Simulation summary

We ran HSE06 on BaRbF₃ [No. 161] and found that its calculated least direct gap is 7.57 eV, its density is 3.89 g/cm³ and its energy above competing phases is 55 meV/atom.
When HfFeTe [No. 164] is calculated with r²SCAN+rVV10 (remark: the magnetic order is undecided), the net magnetic moment is 0.00 μB/atom.
We ran r²SCAN+rVV10 on Cu₄Rb₂Se₃ [No. 69] and found that its density is 4.46 g/cm³, its energy above competing phases is 225 meV/atom, its cohesive energy is 3.32 eV/atom and its states at Fermi level is 0.01 per eV per atom.
When NiCl₃ [No. 167] is calculated with PBE, the formation energy is -0.41 eV/atom.
We ran r²SCAN+rVV10 on Ag₃PSe₄ [No. 121] and found that its formation energy is -0.11 eV/atom.
We ran r2SCAN on Y3Tl2 [P4/mbm] and found that its volume is 29.0 Å³/atom.
When stannite HgCu₂GeTe₄ is calculated with r2SCAN, the volume is 28.7 Å³/atom.
When Mn₃Rb₃O₂F₈ [No. 38] is calculated with r²SCAN+U, the volume is 14.6 Å³/atom.
When AgLiF₄ [No. 15] is calculated with r2SCAN, the density is 4.42 g/cm³, the energy above competing phases is -48 meV/atom and the cohesive energy is 3.22 eV/atom.
We ran r2SCAN on PdFe₄ [No. 166] and found that its net magnetic moment is 2.41 μB/atom.
We ran r2SCAN on NiNa₃O₄ [No. 31] and found that its largest atomic moment is 2.15 μB and its magnetisation is 0.49 T.
We ran r²SCAN+U on CoBaF₆ [No. 166] and found that its energy to give off F2 is 1.40 eV per molecule and its mass that the first step gives off as F2 is 6.1 %.
We ran G₀W₀@r²SCAN, before the exciton on In₃YCl₆ [No. 14] and found that its calculated band gap by G0W0, before the exciton is 4.57 eV.
When LiPt2Be [P4/mmm] is calculated with r2SCAN, the calculated band gap is 0.00 eV.
We ran r²SCAN+rVV10 on Cs₅I₄Br [No. 71] and found that its calculated least direct gap is 4.33 eV.
We ran PBE on ReNaO₄ [No. 216] and found that its calculated least direct gap is 4.70 eV.
When HgK₂GeS₄ [No. 121] is calculated with HSEsol, the formation energy is -0.84 eV/atom.
We ran r2SCAN on Mn₅F₁₂ [No. 2] and found that its density is 3.73 g/cm³, its energy above competing phases is 18 meV/atom, its cohesive energy is 4.43 eV/atom and its states at Fermi level is 0.15 per eV per atom.
When CsGeCl₃ [No. 6] is calculated with HSEsol, the volume is 34.1 Å³/atom.
Experimentally, WC (P-6m2) has a bulk modulus of 411.8 GPa (powder, synchrotron XRD in a diamond anvil cell to 50 GPa). We ran r2SCAN on rock-salt WC and found that its bulk modulus is 385 GPa.
We ran r²SCAN+U on Fe₃Mn₂F₁₅ [No. 15] and found that its largest atomic moment is 4.08 μB, its magnetisation is 0.37 T and its lead of parallel spins over the best other order is -75 meV per magnetic atom.
We ran PBEsol+DMFT at 600 K on CuBiF₆ [No. 148] (double counting: following, kelvin: 600) and found that its magnetic ions' share of the states at the poorer edge of the gap by DMFT, taken as 0 if there is no gap or a wide band sets it is 18 %.
We ran r2SCAN on CsMnFeN2 [I-4m2] and found that its density is 5.52 g/cm³ and its cohesive energy is 3.97 eV/atom.
When NbAgCl₆ [No. 146] is calculated with HSE06, the calculated least direct gap is 2.64 eV.
We ran r²SCAN+U on Cr₂Co₃Li₃O₈ [No. 22] and found that its formation energy is -1.89 eV/atom.
When Ba2ScRuO6 (Fm-3m) is measured, the ordered moment is 2.04 μB (for Ru, 3 K, neutron powder diffraction). We ran r2SCAN on Ba2ScRuO6 [I4/mmm] and found that its largest atomic moment is 1.46 μB, its magnetisation is 0.00 T and its lead of parallel spins over the best other order is -92 meV per magnetic atom.
When FeLi₂S₂ [No. 7] is calculated with r2SCAN, the formation energy is -1.07 eV/atom.
When Cu₂HoSi₂ [No. 139] is calculated with r2SCAN, the volume is 15.4 Å³/atom.
When Cd₃LiCsTe₄ [No. 160] is calculated with r²SCAN+rVV10, the density is 5.25 g/cm³, the energy above competing phases is 46 meV/atom and the cohesive energy is 2.60 eV/atom.
We ran PBE on Ta₃Hf₂FeO₁₂ [No. 119] and found that its net magnetic moment is 0.22 μB/atom.
When FeSbO₃ [No. 13] is calculated with r2SCAN, the largest atomic moment is 3.46 μB, the magnetisation is 0.00 T and the lead of parallel spins over the best other order is -401 meV per magnetic atom.
Experiment gives MgSO4·5H2O (P-1) a density of 1.93 g/cm³ (pentahydrite). When MgSO₄·5H₂O [No. 2] is calculated with r²SCAN+rVV10, the density is 2.00 g/cm³, the energy above competing phases is 0 meV/atom and the cohesive energy is 3.97 eV/atom.